Formula	Space group	System	Functional	Remark	Result	experimental value
HgBe4S5	I-4	-	SevenNet-0 (machine-learned potential)	-	atomic volume 16.4 Å^3/atom	-
Na3GaI4	I4/mmm	-	PET-OMat-S (machine-learned potential)	-	Hill shear modulus 8.34 GPa; Hill-averaged Young's modulus 21.26 GPa; stiffness matrix element C11 32.75 GPa; stiffness matrix element C12 6.85 GPa; stiffness matrix element C13 7.32 GPa; stiffness matrix element C33 32.91 GPa	-
La2Rh3Al	#166	-	WC	-	atomic volume 18.8 Å^3/atom	-
A15 niobium-tin	#223	-	HSE	-	atomic volume 18.4 Å^3/atom	volume 18.33 Å³/atom (diffraction)
IrSbS	#14	-	TM	-	conduction-band effective mass 0.74 m₀	-
Cu2ScIn5P4S4	#121	-	MACE-MPA-0 (machine-learned potential)	-	Hill shear modulus 20.44 GPa; Hill-averaged Young's modulus 55.07 GPa; stiffness matrix element C11 77.44 GPa; stiffness matrix element C12 53.41 GPa; stiffness matrix element C13 51.00 GPa; stiffness matrix element C33 75.41 GPa	-
B2 MnNi	Pm-3m	-	PET-OMat-S (machine-learned potential)	without LO-TO splitting	ω_max(Γ) 243 cm⁻¹	-
Mg3Cu2Zn2P4	#164	-2.4% strain applied along the [11-20] axis	r²SCAN	-	near-Fermi-level density of states (DOS, window half-width ≈ 0.4 eV) 0.057 states/eV per atom; E(ε) − E(0) 4.065 meV atom⁻¹; applied uniaxial stress (σ > 0 for tension) -3.329 GPa	-